DFT results

We ran r2SCAN on magnesium cyanamide (space group No. 194) (remark: without LO-TO splitting) and found that its top zone-centre optical mode is 2287 cm-1. When SnCu2O2 (space group No. 15) is calculated with r2SCAN (remark: without LO-TO splitting), the top zone-centre optical mode is 578 cm-1. We ran r2SCAN on Hf2Cr3Mn (space group R-3m) (+2.4% uniaxial strain along [11-20]) (remark: without LO-TO splitting) and found that its top zone-centre optical mode is 346 cm-1. When CaBaSbF (space group No. 129) (in the unit cell of BaCaAsF) is calculated with HSE06 (remark: without LO-TO splitting), the top zone-centre optical mode is 261 cm-1. We ran PET-OMAD-S (machine-learned potential) on SnCdSeTe (space group No. 160) (remark: without LO-TO splitting) and found that its top zone-centre optical mode is 181 cm-1. We ran r2SCAN on Ni3C (space group R-3c) (+2.4% biaxial strain in the (0001) plane, other dimensions held) (remark: without LO-TO splitting) and found that its top zone-centre optical mode is 658 cm-1. We ran r2SCAN on NiPdAg3 (space group No. 10) (remark: doubtful; without LO-TO splitting) and found that its top zone-centre optical mode is 225 cm-1. We ran PBEsol on beta-gallium oxide (-1.2% biaxial strain parallel to (100)) (remark: without LO-TO splitting) and found that its top zone-centre optical mode is 746 cm-1. In experiments on unstrained Ga2O3 (β, C2/m), the highest zone-centre phonon is 772 cm⁻¹ (298 K, Ag(10), highest Raman-active mode). We ran MACE-MPA-0 (machine-learned potential) on CuRbSeTe2 (space group No. 15) (remark: without LO-TO splitting) and found that its top zone-centre optical mode is 160 cm-1. When Ni3MnS4 (space group No. 215) (biaxially strained by -2.25% in the (110) plane, cell otherwise fixed) is calculated with PBEsol (remark: without LO-TO splitting), the top zone-centre optical mode is 450 cm-1. We ran r2SCAN on SnCs2P2 (space group No. 72) (remark: without LO-TO splitting) and found that its top zone-centre optical mode is 327 cm-1. When NbZrSe4 (space group No. 10) is calculated with r²SCAN+rVV10 (remark: without LO-TO splitting), the top zone-centre optical mode is 282 cm-1. We ran PET-MAD-S 1.6 (machine-learned potential) on MoW4Ta2 (space group No. 166) (remark: without LO-TO splitting) and found that its top zone-centre optical mode is 209 cm-1. When Zn2Mg3O5 (space group No. 12) is calculated with PET-OMat-S (machine-learned potential) (remark: without LO-TO splitting), the top zone-centre optical mode is 537 cm-1. When TaNO (space group I41md) (-4.5% biaxial strain in the (001) plane, other dimensions held) is calculated with PBEsol (remark: without LO-TO splitting), the top zone-centre optical mode is 877 cm-1. In the lab, unstrained TaNO (P21/c) shows a highest zone-centre phonon of 835 cm⁻¹ (powder, Raman at ambient conditions). When LiSb3O4Cl2 (space group No. 38) (+1% biaxial strain parallel to (100)) is calculated with r2SCAN (remark: without LO-TO splitting), the top zone-centre optical mode is 575 cm-1.